Simulation summary

We ran DFT (PBEsol) on Cs2GeCl5Br (I4mm) (+1.5% uniaxial strain along [001]) and found that its volume per atom is 30 Å3/atom. When triclinic C10H6Cl2N2O4 (P-1, no. 2) ((001) in-plane biaxial strain of +1%) is calculated with HSE06+D3(BJ) (remark: doubtful: the cell isn't fully relaxed), the volume per atom is 12 Å3/atom. Measurements on unstrained C10H6Cl2N2O4 (P-1) find a volume of 12.18 Å³/atom (230 K, diffraction).